Simulation summary

ordered Sn0.25Si0.75C in P-43m, [111] axis strained by -3.6%, remaining dimensions unchanged | GW (G0W0 from PBE) | calculated VBM–CBM gap: 2.28 eV
Bi3TiAl2O9 in P4/mmm, at 12 GPa | DFT (r2SCAN) | density of states within about 0.4 eV of the Fermi energy: 0.181 states/eV per atom
InCu7O4 in C2/m, (001) in-plane biaxial strain of +2.25%, no out-of-plane cell relaxation | DFT (r2SCAN) | mean biaxial stress (tension positive): 3.872 GPa
cubic gallium(III) phosphide, [110]–[001] shear strain: +1.5% | PET-MAD-S 1.6 (machine-learned potential) (remark: without LO-TO splitting) | highest phonon wavenumber at q = 0 (without LO–TO splitting): 353 cm⁻¹ [measured: unstrained GaP (F-43m): highest zone-centre phonon 364.8 cm⁻¹ (far-infrared ellipsometry)]
K2NiO2 in I4/mmm, -2% biaxial strain in the (001) plane | DFT (PBEsol) | magnetic moment: 0.40 Bohr magnetons per atom
RhPt in R-3m, (10-10) in-plane biaxial strain of -4.5% | DFT (PBEsol) | unit-cell parameter a: 2.809 Å | lattice parameter c: 12.71 Å | density ρ: 18.03 g/cm3 | average nearest-neighbor distance ⟨d_NN⟩: 2.602 Å | shortest Pt–neighbor distance in the first coordination shell: 2.602 Å | longest Pt bond length in the first coordination shell: 2.809 Å
TiSSe, 2D sheet | DFT (PBE) | density of states within about 0.2 eV of the Fermi energy: 0.261 states/eV per atom | mean in-plane stiffness (2D Young's modulus): 66.90 N/m
HfTiNbN3 in P-3m1, -3% uniaxial strain along [0001] | DFT (r2SCAN) | density of states within about 0.4 eV of the Fermi energy: 0.375 states/eV per atom | ΔE vs. the undeformed cell: 9.268 meV per atom | uniaxial stress (tension positive): -10.06 GPa